Computed values

r2SCAN, at 300 K with vibrations gives B3 zinc oxide a V(300 K) from r2SCAN with phonon contributions of 11.89 Å3/atom. As measured, ZnO (P63mc) has a volume of 11.90 Å³/atom (293 K, diffraction).
Boltzmann equation in the hybrid HSE06 gives monoclinic Ga2O7Pt2 (C2/m) (temperature: 300) a mean relative phonon linewidth at room temperature (HSE06) of 0.9 % and a proportion of lattice thermal conductivity due to interband phonon tunnelling at room temperature (Boltzmann transport, HSE06) of 1.19 %.
DFT (r2SCAN) predicts that rhombohedral BClMg2N2 (R-3m) has a ρ of 2.53 g cm⁻³, a decomposition energy ΔEd (compound minus competing phases) of 0 meV per atom and an E_coh of 4.80 eV atom⁻¹. Experimentally, BClMg2N2 (orthorhombic) has a density of 2.385 g/cm³ (powder, X-ray density).
DFT (r2SCAN) gives rhombohedral AlLiN16Si7W4 (R3m) a decomposition energy ΔEd (compound minus competing phases) of -1 meV per atom and an E_coh of 6.19 eV atom⁻¹.
r2SCAN+rVV10 predicts that orthorhombic Cd2HgS2Se (Cmc21) has a bulk modulus K of 59 GPa.
DFT (r2SCAN) gives rhombohedral Li5Si3 (R-3m) a bulk modulus K of 34 GPa.
r2SCAN+U predicts that TlTiVO5 (P212121) has a relative weight of four-phonon processes in the scattering of heat-conducting phonons at room temperature (r2SCAN+U Boltzmann transport) of 14.1 %.
hybrid DFT (HSE06) gives tetragonal Be2GeP4Sn (I-4) a computed band gap Eg of 1.61 eV.
DFT (r2SCAN) predicts that trigonal AsMgNa3 (P-3m1) has a volume per atom of 25.9 Å3/atom.
DFT (r2SCAN) gives tetragonal Ba3MoN4 (P-421c) an E_f of -0.94 eV atom⁻¹.
hybrid DFT (HSE06) gives SiC (Pbca) a computed band gap Eg of 3.28 eV. As measured, SiC (6H, P63mc) has a band gap of 3.0 eV (298 K).
DFT (r2SCAN) predicts that a (01-11)-oriented trigonal N2STh2 surface (P-3m1) has a valence band maximum below the vacuum level of 4.51 eV.